Computed values

In the lab, TiCu (P4/nmm) shows a formation enthalpy of -22.2 kJ/mol (powder, calorimetry). With DFT-PBE, we obtain for γ-TiCu in P4/nmm a heat of formation of -0.15 eV/atom.